First-principles data

1. Pt3CuAl2 (P3m1), at the lattice parameters of Ni3CuAl2: LDA electronic density of states near the Fermi level (within about 0.2 eV) 0.435 states/eV per atom
2. LaGe (P63/mmc), started as NiAs type: BEEF-vdW (remark: doubtful: it includes the strain energy of another functional's geometry) E_form -0.48 eV per atom
3. MnNiTe2O8 (P-3m1): HSE06 (remark: doubtful: the cell is unstable against strain in DFT) elastic constant C11 138.7 GPa, elastic constant C12 184.9 GPa, elastic constant C13 57.23 GPa, elastic constant C33 212.4 GPa, elastic constant C44 22.39 GPa
4. SiC (P3m1): PBEsol frequency of the lowest Γ-point optical mode (negative values denote imaginary frequencies) 163.0 cm⁻¹, average ε_∞ 7.146, n_∞ (orientational average) 2.673, signed birefringence (n_ε − n_ω) 0.042 [experiment: SiC (3C, F-43m): electronic permittivity = 6.5; SiC (6H, P63mc): refractive index = 2.6 (visible range); SiC (hexagonal (synthetic moissanite), P63mc): size of the birefringence = 0.043 (single crystal, at 589 nm)]
5. Zn4SnGeO8 (C2/m): rigid-ion Morse (force field) (remark: without LO-TO splitting) top zone-centre optical mode 831 cm⁻¹
6. FeNiSi (P6_3/mmc): PBEsol (remark: without LO-TO splitting) top zone-centre optical mode 400 cm⁻¹
7. Hf2ZrSn2Se10 (P-3m1), +1% (0001) biaxial strain: PET-MAD-S 1.6+D3(BJ) (machine-learned potential) total energy per atom referenced to zero strain 2.143 meV/atom, mean in-plane stress (negative in compression) 1.300 GPa
8. Xe (P6_3/mmc): HISS+SOC calculated band gap E_g 7.39 eV [experiment: Xe (Fm-3m): optical gap = 8.36 eV (n=1 exciton in VUV absorption)]